{"formula": "TaNi5", "sg": "C2/m", "case": "(11-2) surface, no spin", "xc": "r²SCAN+rVV10", "vacuum work function [eV]": 5.01}
{"formula": "InScO3", "sg": "No. 148", "xc": "hybrid DFT (HSE06)", "smallest HSE06 direct gap between the first and second conduction bands near the band edge (up to 5 eV) [eV]": 2.05}
{"formula": "Sc4Bi3Se", "sg": "Cmmm", "xc": "DFT (r2SCAN)", "shear modulus [GPa]": 41, "modulus of elasticity in tension [GPa]": 101}
{"formula": "V3WSb4O20", "sg": "P2", "xc": "r²SCAN+rVV10", "formation energy from the elements [eV atom⁻¹]": -1.82}
{"formula": "scheelite-type VScO4", "sg": "No. 88", "xc": "DD-r²SCANH", "calculated Eg [eV]": 4.37, "expt.": "VScO4 (I41/amd): optical gap = 3.49 eV (77 K, lowest band of the luminescence excitation spectrum)"}
{"formula": "InAuLa", "sg": "No. 189", "xc": "r²SCAN+rVV10", "bulk modulus B [GPa]": 82}
{"formula": "Ba2CN2I2", "sg": "No. 12", "xc": "G0W0@r²SCAN", "calculated difference between the direct and fundamental G0W0 band gaps without excitonic effects [eV]": 0.18}
{"formula": "Y5Co2Te2", "sg": "Cmcm", "xc": "DFT (r2SCAN)", "formation energy from the elements [eV atom⁻¹]": -0.78}
{"formula": "In2CuLiTe4", "sg": "No. 82", "xc": "HSE06+D3", "magnetization M [μB per atom]": 0.00}
{"formula": "IrNiSi", "sg": "No. 62", "xc": "DFT (r2SCAN)", "mass density [g/cc]": 12.81, "E_hull (compound itself excluded from the hull) [meV atom⁻¹]": 31, "cohesion energy [eV atom⁻¹]": 6.01, "N(EF) [per eV per atom]": 0.60}
{"formula": "Al2GaMn", "sg": "No. 139", "case": "V_Mn[0]", "xc": "DFT (r2SCAN)", "vacancy-induced change in total magnetic moment [μB]": 3.56}
{"formula": "Al2Zn3Te6", "sg": "No. 146", "xc": "hybrid DFT (HSE06)", "magnetization M [μB per atom]": 0.00}
{"formula": "γ-eucryptite (LiAlSiO4)", "sg": "Pc", "xc": "DFT (r2SCAN)", "magnetization M [μB per atom]": 0.00}
{"formula": "(112)-oriented Al4Gd surface", "sg": "No. 74", "xc": "DFT (r2SCAN)", "surface energy [J m⁻²]": 1.24}
{"formula": "MgCu2O4", "sg": "No. 141", "xc": "r²SCAN+U+rVV10", "mass density [g/cc]": 4.66, "E_hull (compound itself excluded from the hull) [meV atom⁻¹]": 117}
{"formula": "Ir3Cu3S8", "sg": "No. 166", "case": "V_S[0]", "xc": "DFT (r2SCAN)", "vacancy-induced change in total magnetic moment [μB]": 0.00}
{"formula": "SnHgCu2Te3Se", "sg": "No. 8", "xc": "r²SCAN+rVV10", "mass density [g/cc]": 6.66, "E_hull (compound itself excluded from the hull) [meV atom⁻¹]": 16, "cohesion energy [eV atom⁻¹]": 3.03, "N(EF) [per eV per atom]": 0.03}
{"formula": "CuPdBa2", "sg": "No. 160", "xc": "r²SCAN+rVV10", "exfoliation energy [meV/Å²]": 35.63}
{"formula": "Sn3O4", "sg": "No. 14", "xc": "r²SCAN+rVV10", "bulk modulus B [GPa]": 42}
{"formula": "PtTi16Si31", "sg": "No. 5", "case": "isolated Pt solute atom", "xc": "DFT (r2SCAN)", "remark": "with the Pt on Ti", "dissolution energy of the dopant [eV]": -0.37, "enthalpy of solution of the dopant at saturation [eV]": 1.24, "solute misfit volume ΔV [Å³]": -1.4, "vacancy–solute binding energy Eb [eV]": 0.92}
{"formula": "NdAsO4", "sg": "P21/c", "case": "neutral O vacancy", "xc": "DFT (r2SCAN)", "remark": "4f moments left out", "vacancy-induced change in total magnetic moment [μB]": 0.00}
{"formula": "TiCuO3", "sg": "No. 14", "xc": "r²SCAN, with faces that a learned potential relaxed and DFT didn't", "nanoparticle formation energy ΔEf at a size of 5 nm, using slab models relaxed only with a machine-learned interatomic potential [eV atom⁻¹]": -2.116}
{"formula": "V4Ta11", "sg": "No. 136", "case": "N_i", "xc": "DFT (r2SCAN)", "binding energy of a single interstitial N atom [eV]": 2.07, "relaxation volume of one N interstitial [Å³]": 5.4, "net spin moment change of the simulation cell after inserting one nitrogen atom [μB]": 0.00}
{"formula": "Zr48GeSi15", "sg": "No. 1", "xc": "DFT (r2SCAN)", "bulk modulus B [GPa]": 117}